First-principles data

Compound; Space group; Case; Theory; Remark; Result; lab value
AgBiS2 (silver bismuth sulphide); P-4m2, No. 115; on the lattice of AgInS2; HSE; -; calculated minimum vertical band gap 0.826 eV; -
Cd3Se2Te4Zn3; P3m1, No. 156; -; r²SCAN; -; V/N 30 Å³/atom; -
BaNi3; R-3m, No. 166; -; GGA-PBEsol; -; calculated electronic band gap 0.0 eV; -
Ba2O6SnZr; Fm-3m, No. 225; at 4.5 GPa; r²SCAN; -; "a-axis lattice constant 8.259 Å; ρ 6.845 g/cm³; average nearest-neighbor distance 2.228 Å; shortest center-to-vertex distance in the Sn coordination polyhedron 2.052 Å; maximum first-shell Sn–neighbour separation r_max 2.052 Å; dilatation ΔV/V -2.576 %"; -
ordered La3P2Se0.5S0.5; C2/m, No. 12; -; BEEF-vdW; -; V/N 28 Å³/atom; -
CaNi2Al; R-3m; -; PET-OMat-S (machine-learned potential); -; formation energy from the elements -0.4 eV/atom; -
ordered PbSe0.25S0.75; Pm-3m, No. 221; -; PET-OMAD-S (machine-learned potential); -; "G_VRH 24.62 GPa; E_Hill 63.99 GPa; maximum zone-centre vibrational frequency of the computational cell 100.5 cm-1; E_mix (ref. PbSe and PbS, both Fm-3m) 8.498 meV per atom; νH 0.300; longitudinal wave velocity of the polycrystalline aggregate 3.304 km/s"; -
rock-salt GaN; Fm-3m; +3% biaxial strain in the (110) plane; GGA-PBEsol; without LO-TO splitting; highest Γ-point phonon frequency 218 cm-1; unstrained GaN (F-43m): highest zone-centre phonon 552 cm⁻¹
Ca5Pd; P-62m; -; HSE; -; calculated electronic band gap 0.0 eV; -
Ba2Cu2STeSe; Cm; -1% biaxial strain in the (001) plane; GGA-PBEsol; -; lowest zone-centre optic mode frequency (negative when imaginary) 58.37 cm-1; -
AgLiSe3SiTeZn; P1, No. 1; -; GGA-PBEsol; -; V/N 24 Å³/atom; -
WMoS4; R3m; -; rVV10; -; V/N 19 Å³/atom; -